1. Al₃PAs₂ in I-4m2, #119: PET-OMAD-S (machine-learned potential) average volume per atom 22.0 Å³ per atom
2. ordered PbZr₀.₅Ti₀.₅O₃ in I4mm, #107: LDA average volume per atom 12.9 Å³ per atom
3. BaTe₃ in P-42₁m, #113: PBEsol average volume per atom 33.0 Å³ per atom
4. ordered Cs₁.₅K₀.₅PbO₃ in Pm, #6: SevenNet-0 (machine-learned potential) average volume per atom 22.8 Å³ per atom
5. AlGa2B3N3P3 in P-62m: PBE+D3(BJ) average volume per atom 14.6 Å³ per atom
6. Al₃BN₄ in P-43m, #215: LDA average volume per atom 9.1 Å³ per atom
7. B2 RhAl in Pm-3m: PET-MAD-S 1.6 (machine-learned potential) average volume per atom 13.2 Å³ per atom
8. MgSiO3 in Ibam: SevenNet-0 (machine-learned potential) average volume per atom 14.4 Å³ per atom [observed: MgSiO3 (Pbca): volume 10.41 Å³/atom (diffraction)]